Simulation summary

[DFT (PBE)] ordered Sn0.25Si0.25Ge0.5 [P3m1], P3m1 configuration, 33% heteroatomic pairs: formation energy per atom = 0.09 eV atom⁻¹
[HSE06 hybrid DFT] KAlO2 [Fd-3m]: calculated lowest direct band-gap energy E_dir = 4.546 eV
[DFT (PBE)] face-centered cubic elemental silver, pressure: 4 GPa: V/N = 17.1 Å³ per atom [measured: Ag (Fm-3m) at ambient pressure: volume = 17.05 Å³/atom (293 K, diffraction)]
[DFT (PBE)] V4Cu2C [Fd-3m]: net spin moment = 0.00 μB/atom